Relaxed structures from a DFT study of interstitial Mg in Bi2Se3 (R-3m)

They can include metastable forms and reference structures, such as a clean host or a free molecule. Learned potentials proposed many of the starting structures, and made any amorphous part.

A periodic cell (Bi20MgSe30, charge +2), relaxed in r2SCAN+rVV10:
51
Lattice="-10.3616 3.5894 0 -4.1447 -4.7858 -9.76 -6.217 -5.9823 9.76" pbc="T T T"
Bi -12.463 -2.443 -7.87
Bi -8.349 -2.316 -7.831
Se -6.122 -3.514 -6.373
Se -12.525 0.056 -6.393
Se -10.373 -3.549 -6.272
Se -14.472 -3.611 -6.247
Mg -4.142 -2.395 -4.884
Se -16.613 -4.765 -3.539
Se -12.449 -4.76 -3.522
Se -8.295 -4.783 -3.533
Se -10.328 -1.25 -3.501
Se -6.118 -1.254 -3.374
Se -14.477 -1.101 -3.407
Bi -18.673 -5.991 -1.996
Bi -10.391 -5.979 -1.999
Bi -6.259 -5.959 -1.983
Bi -14.55 -5.932 -1.997
Bi -8.297 -2.46 -1.898
Bi -12.362 -2.405 -1.919
Bi -10.294 1.119 -1.938
Bi -4.122 -2.386 -1.566
Se -12.49 -7.153 -0.084
Se -8.245 -7.138 -0.078
Se -10.374 3.534 -0.072
Se -16.573 -7.175 -0.001
Se -14.509 -3.575 0.022
Se -10.351 -3.605 -0.03
Se -8.287 -0.005 -0.007
Se -6.253 -3.63 0.069
Se -12.37 -0.027 0.078
Se -4.125 0.054 0.064
Bi -10.376 -8.385 1.557
Bi -12.499 -4.776 1.911
Bi -16.564 -4.718 1.89
Bi -8.238 -4.81 1.976
Bi -14.471 -1.202 1.992
Bi -10.31 -1.249 1.991
Bi -6.19 -1.189 1.989
Bi -2.01 -1.241 1.956
Se -10.384 -6.079 3.398
Se -6.204 -5.987 3.528
Se -14.533 -5.929 3.493
Se -12.411 -2.419 3.515
Se -8.248 -2.416 3.534
Se -4.111 -2.363 3.515
Se -10.389 -3.569 6.24
Se -6.242 -3.621 6.237
Se -14.487 -3.63 6.264
Se -8.375 -7.254 6.365
Bi -8.344 -4.743 7.795
Bi -12.397 -4.737 7.862

A periodic cell (Bi20MgSe30), relaxed in r2SCAN+rVV10 with forces of up to 0.12 eV/Å left:
51
Lattice="-10.3616 3.5894 0 -4.1447 -4.7858 -9.76 -6.217 -5.9823 9.76" pbc="T T T"
Se -14.486 -1.186 -9.705
Bi -12.423 -2.414 -7.747
Bi -8.302 -2.371 -7.689
Se -14.49 -3.592 -6.19
Se -10.368 -3.569 -6.164
Se -6.202 -3.585 -6.183
Se -12.412 -0.044 -6.222
Se -2.1 -1.655 -3.57
Se -16.545 -4.754 -3.375
Se -12.419 -4.804 -3.412
Se -8.273 -4.748 -3.386
Se -14.537 -1.241 -3.386
Se -10.348 -1.235 -3.385
Se -6.212 -1.205 -3.416
Bi -14.512 -5.984 -1.86
Bi -10.323 -5.971 -1.864
Bi -4.158 -2.418 -1.86
Bi -10.381 1.171 -1.856
Bi -18.634 -5.969 -1.849
Bi -6.228 -5.977 -1.821
Bi -12.438 -2.412 -1.845
Bi -8.276 -2.372 -1.83
Se -16.544 -7.195 0.078
Se -12.42 -7.184 0.088
Se -8.296 -7.184 0.103
Se -14.51 -3.585 0.086
Se -10.367 -3.584 0.083
Se -6.239 -3.568 0.104
Se -12.454 0.006 0.085
Se -8.283 -0.002 0.079
Se -4.144 0.017 0.063
Bi -10.337 -8.382 2.046
Bi -16.565 -4.812 1.983
Bi -12.448 -4.764 2.038
Bi -8.281 -4.782 1.97
Bi -14.512 -1.192 1.966
Bi -10.367 -1.176 1.961
Bi -6.214 -1.178 2.027
Bi -2.06 -1.223 2.038
Se -10.376 -5.968 3.547
Se -6.217 -6.002 3.523
Se -8.29 -2.354 3.533
Se -4.115 -2.353 3.539
Se -12.465 -2.347 3.517
Se -14.507 -5.956 3.597
Bi -8.272 -4.789 6.121
Se -10.756 -3.366 6.17
Se -5.792 -3.375 6.181
Se -14.564 -3.595 6.354
Bi -12.454 -4.762 7.89
Mg -8.285 -4.782 8.911

A periodic cell (Bi20MgSe30, charge +1, atomic moments summing to 0.7 μB), relaxed in r2SCAN+rVV10:
51
Lattice="-10.3616 3.5894 0 -4.1447 -4.7858 -9.76 -6.217 -5.9823 9.76" pbc="T T T"
Bi -12.41 -2.427 -7.734
Bi -8.278 -2.375 -7.689
Se -14.497 -3.593 -6.181
Se -10.368 -3.568 -6.165
Se -6.198 -3.576 -6.168
Se -12.427 -0.051 -6.212
Se -2.08 -1.618 -3.499
Se -16.55 -4.767 -3.38
Se -12.43 -4.786 -3.404
Se -8.284 -4.763 -3.393
Se -14.538 -1.227 -3.396
Se -10.351 -1.222 -3.387
Se -6.212 -1.204 -3.413
Bi -12.451 -2.387 -1.856
Bi -18.608 -6.004 -1.833
Bi -6.237 -5.981 -1.846
Bi -14.495 -5.935 -1.815
Bi -10.352 -5.94 -1.834
Bi -8.288 -2.384 -1.847
Bi -4.183 -2.418 -1.842
Bi -10.337 1.159 -1.819
Se -10.386 -10.733 0.032
Se -4.107 0.03 0.04
Se -16.553 -7.188 0.094
Se -12.424 -7.214 0.064
Se -8.294 -7.192 0.094
Se -14.51 -3.568 0.12
Se -10.381 -3.575 0.082
Se -6.216 -3.562 0.098
Se -12.457 -0.001 0.122
Se -8.281 -0.014 0.089
Bi -8.293 -4.788 1.875
Bi -10.337 -8.403 2.029
Bi -16.581 -4.838 1.994
Bi -12.47 -4.731 2.04
Bi -14.503 -1.156 1.998
Bi -10.393 -1.172 1.992
Bi -6.201 -1.188 2.035
Bi -2.054 -1.205 2.045
Se -10.352 -5.958 3.522
Se -6.248 -5.994 3.514
Se -8.272 -2.373 3.527
Se -14.503 -5.959 3.598
Se -12.462 -2.356 3.562
Se -4.119 -2.336 3.57
Bi -8.257 -4.825 5.779
Se -10.664 -3.395 6.288
Se -5.864 -3.404 6.264
Se -14.549 -3.612 6.363
Bi -12.46 -4.796 7.928
Mg -8.291 -4.77 8.779

A periodic cell (Bi20MgSe30, charge +2), relaxed in r2SCAN+rVV10 with forces of up to 0.23 eV/Å left:
51
Lattice="-10.3616 3.5894 0 -4.1447 -4.7858 -9.76 -6.217 -5.9823 9.76" pbc="T T T"
Se -4.15 -4.78 -9.719
Bi -8.232 -2.44 -7.76
Bi -12.398 -2.382 -7.727
Se -14.462 -3.609 -6.187
Se -10.335 -3.557 -6.197
Se -6.182 -3.613 -6.21
Se -12.441 0.038 -6.228
Se -16.608 -4.766 -3.476
Se -12.46 -4.813 -3.476
Se -8.326 -4.769 -3.505
Se -14.523 -1.17 -3.478
Se -10.374 -1.186 -3.492
Se -6.199 -1.095 -3.373
Bi -10.381 -5.984 -1.951
Bi -6.26 -5.932 -1.956
Bi -12.462 -2.39 -1.955
Bi -8.323 -2.369 -1.958
Bi -14.563 -5.941 -1.918
Bi -4.102 -2.398 -1.892
Bi -18.61 -5.931 -1.845
Bi -10.387 1.122 -1.845
Se -12.447 -7.231 -0.019
Se -8.289 -7.17 0.041
Se -14.568 -3.563 -0.045
Se -10.319 -3.543 -0.039
Se -12.429 -0.01 0.013
Se -16.555 -7.138 0.102
Se -6.231 -3.564 0.059
Se -8.325 -0.038 0.109
Se -4.084 -0.02 0.123
Bi -12.442 -4.786 1.601
Bi -10.386 -8.414 1.942
Bi -8.295 -4.719 1.94
Bi -14.593 -1.175 1.939
Bi -16.635 -4.713 1.972
Bi -2.023 -1.252 2.035
Bi -10.309 -1.207 2.001
Bi -6.183 -1.195 2.035
Se -14.411 -5.898 3.425
Se -10.458 -5.91 3.416
Se -12.468 -2.458 3.417
Se -6.25 -5.936 3.528
Se -8.281 -2.389 3.566
Se -4.132 -2.421 3.555
Mg -12.466 -4.654 4.917
Se -8.261 -7.228 6.309
Se -6.194 -3.632 6.318
Se -10.453 -3.663 6.403
Se -14.417 -3.642 6.436
Bi -8.213 -4.868 7.877
Bi -12.405 -4.779 8.24

A periodic cell (Bi38MgSe57, charge +2), relaxed in r2SCAN+rVV10:
96
Lattice="-4.1447 9.5717 -9.76 -14.5063 3.5894 0 -4.1447 11.9646 9.76" pbc="T T T"
Se -4.157 9.565 -9.748
Bi -12.441 11.942 -7.819
Bi -16.583 11.959 -7.823
Bi -8.284 11.991 -7.759
Bi -6.191 8.385 -7.747
Se -14.511 10.765 -6.262
Se -12.44 14.349 -6.276
Se -16.565 14.368 -6.285
Se -8.313 14.403 -6.265
Se -4.12 7.165 -6.232
Se -10.368 10.786 -6.228
Se -6.193 10.797 -6.236
Se -10.386 5.955 -3.523
Se -6.211 5.965 -3.53
Se -16.574 9.576 -3.496
Se -12.46 9.586 -3.526
Se -8.295 9.575 -3.54
Se -4.128 9.568 -3.536
Se -14.533 13.203 -3.507
Se -10.367 13.209 -3.513
Se -6.209 13.184 -3.535
Se -8.269 16.749 -3.481
Se -16.563 16.768 -3.515
Se -12.429 16.847 -3.386
Bi -8.295 4.76 -2
Bi -10.389 8.366 -2.012
Bi -6.214 8.366 -2.009
Bi -16.597 11.966 -1.95
Bi -12.46 11.999 -1.994
Bi -8.291 11.981 -2.006
Bi -18.65 15.56 -2.003
Bi -12.445 4.775 -1.919
Bi -4.138 4.809 -1.941
Bi -14.502 8.38 -1.935
Bi -6.202 15.546 -1.932
Bi -14.553 15.57 -1.92
Bi -10.292 15.557 -1.89
Bi -16.591 19.115 -1.894
Bi -8.243 19.108 -1.888
Bi -12.415 19.147 -1.547
Se -8.292 7.134 -0.081
Se -10.403 10.794 -0.081
Se -6.182 10.795 -0.075
Se -10.353 3.594 0.009
Se -6.217 3.589 0
Se -2.082 3.584 -0.009
Se -12.423 7.186 -0.011
Se -4.157 7.196 -0.014
Se -14.5 10.776 -0.002
Se -16.591 14.376 -0.004
Se -12.436 14.364 0.01
Se -8.288 14.352 -0.01
Se -18.64 17.929 0.004
Se -20.731 21.528 0.002
Se -16.567 21.52 0.014
Se -14.543 17.921 0.076
Se -10.321 17.922 0.081
Se -12.432 21.581 0.081
Bi -8.31 9.567 1.548
Bi -10.352 5.929 1.891
Bi -6.257 5.941 1.897
Bi -14.496 5.993 1.92
Bi -16.598 9.596 1.923
Bi -12.481 9.608 1.889
Bi -4.133 9.6 1.895
Bi -6.172 13.144 1.92
Bi -14.523 13.171 1.931
Bi -10.431 13.159 1.89
Bi -16.58 16.746 2.003
Bi -12.433 16.736 2.006
Bi -8.264 16.717 1.996
Bi -18.634 20.339 1.951
Bi -14.51 20.351 2.01
Se -10.278 8.429 3.384
Se -6.301 8.417 3.385
Se -8.296 11.868 3.388
Se -14.507 8.4 3.469
Se -16.605 11.976 3.479
Se -12.455 11.968 3.481
Se -18.668 15.537 3.515
Se -14.515 15.532 3.535
Se -10.357 15.507 3.514
Se -6.191 15.512 3.508
Se -16.596 19.148 3.537
Se -12.43 19.141 3.541
Mg -8.29 9.57 4.88
Se -14.48 10.757 6.281
Se -16.579 14.333 6.291
Se -12.411 14.312 6.265
Se -8.284 14.367 6.276
Se -18.665 17.936 6.285
Se -10.277 10.726 6.374
Se -6.301 10.714 6.376
Bi -14.488 13.137 7.836
Bi -10.323 13.202 7.863
Bi -6.227 13.214 7.868

A periodic cell (Bi38MgSe57, charge +2), relaxed in r2SCAN+rVV10 with forces of up to 0.12 eV/Å left:
96
Lattice="-4.1447 9.5717 -9.76 -14.5063 3.5894 0 -4.1447 11.9646 9.76" pbc="T T T"
Se -18.597 13.134 -9.679
Bi -6.219 8.355 -7.775
Bi -16.55 11.926 -7.78
Bi -12.419 11.958 -7.828
Bi -8.293 11.963 -7.769
Se -4.137 7.131 -6.282
Se -14.469 10.723 -6.281
Se -10.376 10.767 -6.253
Se -16.544 14.339 -6.26
Se -12.433 14.347 -6.293
Se -8.288 14.365 -6.261
Se -6.206 10.759 -6.249
Se -6.192 5.937 -3.468
Se -8.31 9.544 -3.497
Se -16.572 9.59 -3.459
Se -12.439 9.563 -3.455
Se -4.135 9.559 -3.503
Se -14.497 13.169 -3.47
Se -10.388 13.172 -3.503
Se -6.219 13.166 -3.516
Se -16.558 16.746 -3.512
Se -12.462 16.794 -3.487
Se -8.292 16.796 -3.49
Se -10.353 5.963 -3.445
Bi -6.212 8.35 -1.989
Bi -8.307 11.959 -2.001
Bi -18.639 15.55 -1.997
Bi -10.381 15.587 -1.988
Bi -6.213 15.573 -1.99
Bi -16.565 19.148 -1.99
Bi -12.381 4.757 -1.885
Bi -8.263 4.771 -1.906
Bi -4.093 4.834 -1.882
Bi -14.505 8.426 -1.889
Bi -10.362 8.368 -1.906
Bi -16.56 11.992 -1.925
Bi -12.421 11.967 -1.923
Bi -14.51 15.561 -1.934
Bi -12.467 19.167 -1.922
Bi -8.22 19.153 -1.892
Se -6.218 10.717 -0.083
Se -8.337 14.381 -0.09
Se -18.614 17.974 -0.071
Se -10.37 3.586 -0.002
Se -6.198 3.568 0.01
Se -12.443 7.17 0.01
Se -8.276 7.19 0.012
Se -4.139 7.181 0.002
Se -14.511 10.756 -0.01
Se -10.342 10.773 -0.011
Se -16.589 14.378 -0.013
Se -12.418 14.36 -0.007
Se -14.519 17.967 -0.007
Se -10.363 17.953 -0.003
Se -20.717 21.53 -0.009
Se -16.558 21.516 -0.002
Se -2.06 3.637 0.084
Se -12.465 21.508 0.06
Bi -6.241 13.148 1.536
Bi -10.367 5.974 1.922
Bi -6.223 5.956 1.925
Bi -8.279 9.519 1.889
Bi -4.183 9.531 1.891
Bi -12.424 9.577 1.904
Bi -14.521 13.174 1.903
Bi -10.398 13.185 1.884
Bi -12.455 16.75 1.909
Bi -8.364 16.745 1.868
Bi -16.572 16.774 1.891
Bi -18.605 20.323 1.901
Bi -14.479 5.985 1.998
Bi -16.572 9.597 1.987
Bi -14.509 20.327 1.982
Se -6.23 15.454 3.348
Se -12.431 11.982 3.442
Se -8.195 12.02 3.374
Se -18.751 15.597 3.36
Se -14.525 15.557 3.449
Se -14.475 8.398 3.495
Se -10.346 8.379 3.451
Se -6.213 8.356 3.461
Se -16.59 12.01 3.47
Se -10.383 15.558 3.451
Se -16.584 19.131 3.489
Se -12.439 19.116 3.504
Mg -6.229 13.226 4.878
Se -14.495 10.79 6.251
Se -10.351 10.783 6.258
Se -16.551 14.354 6.298
Se -12.408 14.354 6.305
Se -6.201 10.879 6.389
Se -8.185 14.325 6.404
Se -18.735 17.896 6.386
Bi -14.485 13.157 7.84
Bi -10.367 13.133 7.864
Bi -6.184 13.165 8.221

A periodic cell (Bi20MgSe30, charge +2), relaxed in r2SCAN+rVV10:
51
Lattice="-10.3616 3.5894 0 -4.1447 -4.7858 -9.76 -6.217 -5.9823 9.76" pbc="T T T"
Bi -12.405 -2.529 -7.926
Bi -8.302 -2.399 -7.81
Se -12.44 0.017 -6.374
Se -14.461 -3.575 -6.278
Se -10.352 -3.594 -6.262
Se -6.195 -3.558 -6.291
Se -8.294 -4.803 -3.555
Se -16.607 -4.798 -3.544
Se -12.456 -4.775 -3.54
Se -14.529 -1.176 -3.508
Se -10.338 -1.187 -3.52
Se -6.209 -1.229 -3.496
Se -2.045 -1.214 -3.011
Bi -18.666 -5.981 -1.956
Bi -14.537 -5.958 -2.018
Bi -10.389 -5.964 -1.976
Bi -6.259 -5.991 -2.012
Bi -12.44 -2.369 -2.01
Bi -8.302 -2.439 -2.001
Bi -4.287 -2.462 -1.801
Bi -10.168 1.108 -1.827
Se -8.31 -7.171 -0.067
Se -16.574 -7.204 -0.042
Se -12.459 -7.098 -0.003
Se -14.468 -3.573 -0.008
Se -10.387 -3.557 -0.03
Se -6.241 -3.622 0.009
Se -4.155 -0.002 0.034
Se -10.337 3.568 0.005
Se -12.458 -0.033 0.054
Se -8.214 -0.042 0.055
Bi -10.428 -8.407 1.782
Bi -16.55 -4.825 1.76
Bi -12.546 -4.691 1.842
Bi -8.332 -4.725 1.812
Bi -14.389 -1.118 1.86
Bi -10.332 -1.217 1.988
Bi -6.15 -1.232 2.015
Bi -2.036 -1.181 1.953
Se -10.357 -5.988 3.428
Se -6.264 -6 3.396
Se -14.536 -5.931 3.434
Se -12.444 -2.375 3.49
Se -8.275 -2.424 3.506
Se -4.079 -2.399 3.526
Mg -8.297 -7.19 4.321
Se -14.51 -3.641 6.275
Se -10.337 -3.604 6.253
Se -6.251 -3.599 6.274
Bi -12.374 -4.803 7.802
Bi -8.296 -4.626 7.96

A periodic cell (Bi20MgSe30, charge +2), relaxed in HSE06:
51
Lattice="-10.3616 3.5894 0 -4.1447 -4.7858 -9.76 -6.217 -5.9823 9.76" pbc="T T T"
Bi -12.463 -2.44 -7.874
Bi -8.343 -2.318 -7.841
Se -6.111 -3.513 -6.406
Se -12.532 0.062 -6.425
Se -14.47 -3.619 -6.291
Se -10.369 -3.549 -6.316
Mg -4.142 -2.395 -4.885
Se -16.614 -4.764 -3.501
Se -12.445 -4.759 -3.478
Se -8.301 -4.789 -3.487
Se -10.327 -1.259 -3.446
Se -14.48 -1.093 -3.377
Se -6.111 -1.259 -3.343
Bi -18.677 -5.986 -1.986
Bi -10.393 -5.977 -1.981
Bi -6.262 -5.955 -1.972
Bi -14.548 -5.928 -1.983
Bi -8.29 -2.462 -1.888
Bi -12.368 -2.401 -1.907
Bi -10.302 1.12 -1.927
Bi -4.128 -2.385 -1.56
Se -12.482 -7.159 -0.083
Se -8.246 -7.14 -0.076
Se -10.374 3.54 -0.067
Se -16.569 -7.182 -0.001
Se -14.509 -3.58 0.029
Se -10.351 -3.599 -0.036
Se -8.291 0.001 -0.005
Se -6.252 -3.629 0.07
Se -12.378 -0.021 0.075
Se -4.124 0.049 0.06
Bi -10.371 -8.384 1.554
Bi -12.492 -4.779 1.901
Bi -16.57 -4.719 1.88
Bi -8.238 -4.815 1.965
Bi -10.315 -1.252 1.976
Bi -14.464 -1.201 1.974
Bi -6.182 -1.192 1.978
Bi -2.008 -1.244 1.95
Se -10.379 -6.086 3.371
Se -14.533 -5.922 3.439
Se -6.197 -5.979 3.477
Se -12.416 -2.422 3.471
Se -8.245 -2.416 3.491
Se -4.109 -2.367 3.479
Se -14.492 -3.63 6.309
Se -10.39 -3.561 6.284
Se -6.247 -3.616 6.275
Se -8.388 -7.257 6.398
Bi -8.348 -4.742 7.802
Bi -12.396 -4.74 7.868

A periodic cell (Bi20MgSe30, charge +1, net moment 1 μB), relaxed in HSE06:
51
Lattice="-10.3616 3.5894 0 -4.1447 -4.7858 -9.76 -6.217 -5.9823 9.76" pbc="T T T"
Bi -12.462 -2.441 -7.886
Bi -8.344 -2.316 -7.846
Se -6.115 -3.509 -6.412
Se -12.536 0.064 -6.431
Se -14.47 -3.616 -6.301
Se -10.376 -3.547 -6.329
Mg -4.142 -2.395 -4.884
Se -16.614 -4.76 -3.485
Se -12.449 -4.759 -3.469
Se -8.296 -4.783 -3.477
Se -10.325 -1.256 -3.444
Se -14.477 -1.087 -3.369
Se -6.107 -1.261 -3.337
Bi -18.68 -5.988 -1.975
Bi -10.396 -5.98 -1.978
Bi -6.26 -5.953 -1.967
Bi -14.551 -5.926 -1.976
Bi -8.292 -2.46 -1.877
Bi -12.366 -2.402 -1.899
Bi -10.3 1.119 -1.922
Bi -4.125 -2.384 -1.553
Se -12.489 -7.156 -0.083
Se -8.246 -7.138 -0.081
Se -10.379 3.533 -0.07
Se -16.574 -7.178 -0.003
Se -14.508 -3.575 0.028
Se -10.352 -3.605 -0.036
Se -8.286 -0.002 -0.004
Se -6.252 -3.631 0.073
Se -12.371 -0.024 0.076
Se -4.119 0.056 0.062
Bi -10.374 -8.386 1.545
Bi -12.495 -4.779 1.891
Bi -16.568 -4.72 1.871
Bi -2.009 -1.24 1.943
Bi -8.239 -4.816 1.96
Bi -10.309 -1.254 1.969
Bi -14.465 -1.2 1.97
Bi -6.181 -1.193 1.967
Se -10.383 -6.092 3.362
Se -14.535 -5.924 3.437
Se -6.203 -5.987 3.471
Se -12.411 -2.421 3.462
Se -8.246 -2.42 3.478
Se -4.109 -2.366 3.466
Se -14.484 -3.633 6.32
Se -10.39 -3.564 6.294
Se -6.244 -3.617 6.287
Se -8.384 -7.26 6.404
Bi -8.345 -4.744 7.809
Bi -12.398 -4.739 7.878

A periodic cell (Bi20MgSe30), relaxed in HSE06:
51
Lattice="-10.3616 3.5894 0 -4.1447 -4.7858 -9.76 -6.217 -5.9823 9.76" pbc="T T T"
Se -14.478 -1.189 -9.702
Bi -12.41 -2.411 -7.751
Bi -8.289 -2.377 -7.71
Se -12.417 -0.031 -6.258
Se -14.49 -3.585 -6.243
Se -10.358 -3.573 -6.213
Se -6.202 -3.593 -6.219
Se -2.105 -1.645 -3.554
Se -12.423 -4.809 -3.364
Se -6.217 -1.204 -3.371
Se -16.547 -4.756 -3.332
Se -8.281 -4.76 -3.345
Se -14.528 -1.233 -3.342
Se -10.357 -1.233 -3.349
Bi -4.154 -2.413 -1.85
Bi -10.389 1.173 -1.852
Bi -18.641 -5.958 -1.841
Bi -14.519 -5.989 -1.847
Bi -10.326 -5.974 -1.85
Bi -6.224 -5.972 -1.815
Bi -12.438 -2.415 -1.832
Bi -8.282 -2.376 -1.82
Se -16.543 -7.193 0.085
Se -12.419 -7.176 0.091
Se -8.294 -7.18 0.108
Se -14.51 -3.582 0.093
Se -10.367 -3.582 0.087
Se -6.243 -3.573 0.108
Se -12.453 0 0.089
Se -8.284 -0.003 0.085
Se -4.151 0.012 0.064
Bi -10.346 -8.381 2.032
Bi -16.565 -4.811 1.976
Bi -12.437 -4.763 2.026
Bi -8.28 -4.779 1.96
Bi -14.507 -1.197 1.96
Bi -10.359 -1.185 1.954
Bi -6.221 -1.19 2.017
Bi -2.068 -1.222 2.024
Se -14.499 -5.96 3.542
Se -10.368 -5.967 3.51
Se -6.225 -5.999 3.483
Se -12.456 -2.359 3.484
Se -8.286 -2.361 3.503
Se -4.121 -2.353 3.505
Bi -8.275 -4.784 6.128
Se -10.753 -3.367 6.183
Se -5.798 -3.369 6.196
Se -14.559 -3.591 6.4
Bi -12.451 -4.753 7.902
Mg -8.284 -4.782 8.933

A periodic cell (Bi20MgSe30, charge +1, net moment 1 μB), relaxed in HSE06:
51
Lattice="-10.3616 3.5894 0 -4.1447 -4.7858 -9.76 -6.217 -5.9823 9.76" pbc="T T T"
Bi -12.399 -2.422 -7.737
Bi -8.267 -2.378 -7.707
Se -14.5 -3.586 -6.235
Se -10.36 -3.571 -6.216
Se -6.196 -3.581 -6.209
Se -12.429 -0.04 -6.248
Se -2.086 -1.602 -3.486
Se -12.432 -4.787 -3.354
Se -14.533 -1.219 -3.355
Se -6.215 -1.209 -3.366
Se -16.555 -4.769 -3.337
Se -8.289 -4.775 -3.348
Se -10.363 -1.219 -3.348
Bi -18.619 -5.995 -1.825
Bi -6.231 -5.978 -1.838
Bi -14.499 -5.936 -1.803
Bi -10.357 -5.945 -1.821
Bi -12.455 -2.387 -1.841
Bi -8.295 -2.386 -1.837
Bi -4.183 -2.414 -1.829
Bi -10.344 1.165 -1.815
Se -10.381 -10.734 0.034
Se -4.112 0.026 0.041
Se -16.554 -7.183 0.095
Se -12.424 -7.207 0.066
Se -8.294 -7.186 0.096
Se -14.509 -3.571 0.123
Se -10.376 -3.578 0.083
Se -6.22 -3.567 0.1
Se -12.455 -0.005 0.126
Se -8.281 -0.01 0.089
Bi -8.288 -4.79 1.873
Bi -10.341 -8.399 2.017
Bi -16.581 -4.83 1.987
Bi -12.46 -4.727 2.03
Bi -14.502 -1.165 1.989
Bi -10.385 -1.18 1.984
Bi -6.21 -1.203 2.028
Bi -2.063 -1.205 2.03
Se -14.497 -5.96 3.544
Se -10.342 -5.954 3.485
Se -6.255 -5.989 3.482
Se -12.453 -2.364 3.531
Se -8.269 -2.382 3.498
Se -4.124 -2.339 3.537
Bi -8.259 -4.822 5.774
Se -10.646 -3.404 6.308
Se -5.882 -3.408 6.278
Se -14.538 -3.612 6.414
Bi -12.451 -4.796 7.941
Mg -8.293 -4.767 8.795

A periodic cell (Bi20MgSe30, charge +2), relaxed in DD-RSH-CAM:
51
Lattice="-10.3616 3.5894 0 -4.1447 -4.7858 -9.76 -6.217 -5.9823 9.76" pbc="T T T"
Bi -12.462 -2.44 -7.871
Bi -8.342 -2.318 -7.837
Se -6.113 -3.514 -6.395
Se -12.531 0.061 -6.413
Se -14.47 -3.616 -6.277
Se -10.368 -3.548 -6.301
Mg -4.142 -2.395 -4.885
Se -16.615 -4.764 -3.517
Se -12.445 -4.76 -3.493
Se -8.302 -4.79 -3.502
Se -10.328 -1.259 -3.461
Se -6.112 -1.258 -3.355
Se -14.479 -1.096 -3.39
Bi -18.677 -5.986 -1.991
Bi -10.393 -5.979 -1.987
Bi -6.261 -5.955 -1.977
Bi -14.548 -5.928 -1.989
Bi -8.29 -2.462 -1.892
Bi -12.369 -2.402 -1.912
Bi -10.302 1.12 -1.931
Bi -4.128 -2.385 -1.562
Se -12.483 -7.157 -0.083
Se -8.246 -7.14 -0.077
Se -10.374 3.539 -0.067
Se -16.57 -7.18 -0.001
Se -14.509 -3.579 0.029
Se -10.351 -3.6 -0.036
Se -8.29 -0.001 -0.005
Se -6.253 -3.63 0.07
Se -12.377 -0.023 0.075
Se -4.124 0.05 0.06
Bi -10.371 -8.383 1.555
Bi -12.491 -4.779 1.905
Bi -16.57 -4.719 1.884
Bi -8.239 -4.815 1.97
Bi -10.315 -1.252 1.981
Bi -14.464 -1.2 1.981
Bi -6.182 -1.193 1.983
Bi -2.009 -1.244 1.954
Se -10.38 -6.084 3.384
Se -6.196 -5.978 3.492
Se -14.533 -5.921 3.453
Se -12.414 -2.421 3.49
Se -8.244 -2.415 3.507
Se -4.107 -2.365 3.497
Se -14.492 -3.632 6.294
Se -10.392 -3.563 6.266
Se -6.248 -3.618 6.258
Se -8.386 -7.257 6.386
Bi -8.348 -4.742 7.797
Bi -12.397 -4.74 7.864

A periodic cell (Bi20MgSe30, charge +1, net moment 1 μB), relaxed in DD-RSH-CAM:
51
Lattice="-10.3616 3.5894 0 -4.1447 -4.7858 -9.76 -6.217 -5.9823 9.76" pbc="T T T"
Bi -12.462 -2.441 -7.882
Bi -8.343 -2.316 -7.842
Se -6.116 -3.51 -6.401
Se -12.535 0.063 -6.42
Se -14.47 -3.614 -6.287
Se -10.375 -3.546 -6.314
Mg -4.142 -2.395 -4.884
Se -16.615 -4.761 -3.5
Se -12.45 -4.76 -3.484
Se -8.297 -4.784 -3.491
Se -10.326 -1.256 -3.458
Se -14.477 -1.09 -3.381
Se -6.108 -1.261 -3.348
Bi -18.68 -5.988 -1.981
Bi -10.396 -5.981 -1.983
Bi -6.259 -5.954 -1.972
Bi -14.551 -5.926 -1.982
Bi -8.292 -2.459 -1.882
Bi -12.367 -2.402 -1.903
Bi -10.3 1.119 -1.927
Bi -4.125 -2.385 -1.555
Se -12.49 -7.154 -0.083
Se -8.246 -7.138 -0.082
Se -10.379 3.532 -0.07
Se -16.575 -7.176 -0.004
Se -14.508 -3.574 0.029
Se -10.352 -3.606 -0.036
Se -8.284 -0.004 -0.003
Se -6.252 -3.631 0.073
Se -12.37 -0.026 0.076
Se -4.12 0.057 0.063
Bi -10.374 -8.385 1.547
Bi -12.493 -4.779 1.896
Bi -16.568 -4.72 1.875
Bi -2.01 -1.241 1.947
Bi -8.239 -4.815 1.965
Bi -10.309 -1.254 1.975
Bi -14.465 -1.198 1.976
Bi -6.18 -1.193 1.973
Se -10.383 -6.09 3.374
Se -6.202 -5.986 3.485
Se -14.535 -5.924 3.451
Se -12.41 -2.42 3.477
Se -8.245 -2.419 3.493
Se -4.108 -2.365 3.483
Se -14.485 -3.635 6.305
Se -10.391 -3.565 6.279
Se -6.245 -3.619 6.27
Se -8.383 -7.26 6.394
Bi -8.343 -4.743 7.805
Bi -12.398 -4.739 7.874
